DFT results

AgAl [P-6m2] by DFT (PBEsol) => unit-cell parameter a 2.937 angstrom, length of lattice vector c 4.337 angstrom, D_calc 6.913 g/cm3, ⟨dNN⟩ 2.753 angstrom
half-Heusler lithium zinc arsenide by HSE06@PBE => theoretical bandgap energy 1.54 eV; vs lab value: band gap 1.5 eV (direct)
rock-salt sodium fluoride by PET-OMAD-S (machine-learned potential) => average volume per atom 12.6 Å3/atom; vs lab value: volume 12.44 Å³/atom (303 K, diffraction)
PtS (platinum(II) sulfide) [P42/mmc], at 10 GPa by PET-OMAD-S (machine-learned potential) => average volume per atom 17.0 Å3/atom; vs lab value: PtS (P42/mmc) at ambient pressure: volume 18.36 Å³/atom (diffraction)
WNi [Pm-3m], on the lattice of WMo by DFT (PBEsol) => average DOS within approximately ±0.2 eV of the Fermi level 1.739 states/eV per atom, mean carrier speed at the Fermi energy 2.609 10⁵ m/s, highest spin magnetic moment among all atomic sites 0.000 Bohr magnetons, intraband plasma frequency ωp (isotropic average) 5.238 eV, mean ρ0 × λ over crystal directions 6.099 10⁻¹⁶ Ω m²
ordered Sr0.25Ca0.75O [Pm-3m] by HSE06@PBE => theoretical bandgap energy 5.30 eV
rosiaite-type lead metaantimonate by r2SCAN meta-GGA (remark: doubtful: it includes the strain energy of another functional's geometry) => enthalpy of formation -1.64 eV atom⁻¹
zinc-blende cadmium sulfide [F-43m], +2.4% uniaxial strain along [111] by rSCAN => theoretical lowest direct bandgap 1.333 eV; vs lab value: unstrained CdS (sphalerite, F-43m): band gap 2.4 eV
KO3Cl phase II by revPBE (remark: doubtful: it relaxed to a cell whose proportions differ from the given one's by over 8%) => average volume per atom 19.9 Å3/atom; vs lab value: KO3Cl (P21/m): volume 17.05 Å³/atom (diffraction)
ordered In0.5Ga0.5P0.5Sb0.5 [P4mm] by optB88-vdW => average volume per atom 26.4 Å3/atom
zinc-blende beryllium selenide by DFT-LDA => theoretical bandgap energy 2.40 eV; vs lab value: band gap 4.2 eV
ordered In0.5Ga0.5N [P-4m2] by DFT-LDA => theoretical lowest direct bandgap 0.439 eV; vs lab value: In0.5Ga0.5N (alloy, wurtzite, P63mc): band gap 1.75 eV (film, 295 K, optical absorption)
ordered Cd0.5Mg0.5S [P3m1] by DFT-LDA => enthalpy of formation -1.11 eV atom⁻¹
rutile GeO2 [P42/mnm], +3% biaxial strain in the (100) plane by PET-OMAD-S (machine-learned potential) => average volume per atom 9.7 Å3/atom; vs lab value: unstrained GeO2 (P42/mnm): volume 9.26 Å³/atom (diffraction)
chalcopyrite-type LiPN2, at 5 GPa by r2SCAN meta-GGA => average volume per atom 8.9 Å3/atom; vs lab value: LiPN2 (I-42d) at ambient pressure: volume 9.31 Å³/atom (diffraction)
B2 MgAg [Pm-3m], at 2.5 GPa by DFT (PBEsol) => average DOS within approximately ±0.2 eV of the Fermi level 0.271 states/eV per atom, mean carrier speed at the Fermi energy 12.76 10⁵ m/s, Voigt–Reuss–Hill shear modulus 35.03 GPa, Young's modulus (Voigt–Reuss–Hill average) 92.30 GPa, C11 103.8 GPa, C12 74.40 GPa; vs lab value: MgAg (beta', Pm-3m) at ambient pressure: C11 87.2 GPa (single crystal, 77 K), C12 59.3 GPa (single crystal, 77 K)
ordered In0.5Al0.5N [R3m] by DFT (PBEsol) (remark: without LO-TO splitting) => highest Γ-point phonon frequency 717 cm-1
BAlN2 [P3m1] by HSE06@PBE => theoretical lowest direct bandgap 6.532 eV
BeZnSeTe [P3m1], +1.5% biaxial strain in the (0001) plane by HSE06@PBE => theoretical lowest direct bandgap 2.105 eV
AlN (aluminum nitride), at 4 GPa by PBEsol on HSE06 bands+SOC => electron mobility (directional average, 300 K) 705.8 cm²/(V s), μn (⊥ c, T = 300 K) 825.9 cm²/(V s), c-axis electron mobility at 300 K 465.6 cm²/(V s), hole mobility μh at 300 K (averaged over directions) 65.66 cm²/(V s), basal-plane hole mobility at 300 K 26.87 cm²/(V s), c-axis hole mobility at 300 K 143.2 cm²/(V s); vs lab value: AlN (P63mc) at ambient pressure: electron mobility 426 cm²/(V s), electron mobility 425 cm²/(V s), hole mobility 14 cm²/(V s) (298 K); AlN (wurtzite, P63mc) at ambient pressure: hole mobility 14 cm²/(V s) (highest value)
δ-TiH2 [Fm-3m], +1% biaxial strain in the (001) plane by DFT (PBE) => average volume per atom 7.2 Å3/atom; vs lab value: unstrained TiH2 (Fm-3m): volume 7.25 Å³/atom (diffraction)
IrO2 [P42/mnm] by r2SCAN meta-GGA => average volume per atom 10.6 Å3/atom; vs lab value: volume 10.68 Å³/atom (diffraction)
C (carbon) [Fd-3m], -0.8% biaxial strain in the (001) plane by DFT (PBE) => energy relative to the unstrained structure 2.661 meV/atom, direction-averaged in-plane stress σip (positive for tension) -9.463 GPa
HgZn2Se2Te [P3m1] by PET-OMAD-S (machine-learned potential) (remark: without LO-TO splitting) => highest Γ-point phonon frequency 222 cm-1